Simulation summary

With r²SCAN+rVV10, we obtain for trigonal Y8P3I8 (P-3m1, No. 164) a formation energy from the elements of -1.63 eV per atom. Calculations on C40 VSi2 (P6222) with PBE yield a shear modulus of 148 GPa and a Young's modulus (Y) of 345 GPa. As measured, it has a shear modulus of 142 GPa and a Young's modulus of 342.6 GPa (single crystal, Hill average of measured single-crystal elastic constants). Calculations on trigonal Cr5KO2N4 (P-3m1, No. 164) with r2SCAN yield an average volume per atom of 9.9 Å³ per atom. With HSEsol, we obtain for Na2Be2AsP (Pmma) a formation energy from the elements of -0.50 eV per atom.